Calculated properties

Calculations on Sr2MnWO6 in P21/c, #14 (element: O) with harmonic phonons in HSE06 (as a correction to r2SCAN's, with PBEsol+U's Born charges) yield a wavenumber of the lowest-lying q = 0 optical phonon at the HSE06 level (negative for an unstable mode) of 81 cm-1, a HSE06 hybrid-functional frequency of the top Gamma-point mode excluding the LO shift of 837 cm-1, a lowest phonon frequency at cell-doubling wavevectors (HSE06, negative if imaginary) of 61 cm-1, a minimum phonon frequency ω_min from the HSE06 hybrid functional (negative if imaginary, otherwise 0) of 0 cm-1, a highest phonon wavenumber from the HSE06 hybrid functional of 837 cm-1 and an average vibrational frequency calculated with the HSE06 hybrid functional of 309 cm-1. Measurements on it find a highest zone-centre phonon of 830 cm⁻¹ (powder, Raman).
Calculations on the (101) surface of tetragonal La2CoO4 in I4/mmm with r2SCAN yield a surface energy σ of 0.89 J m⁻².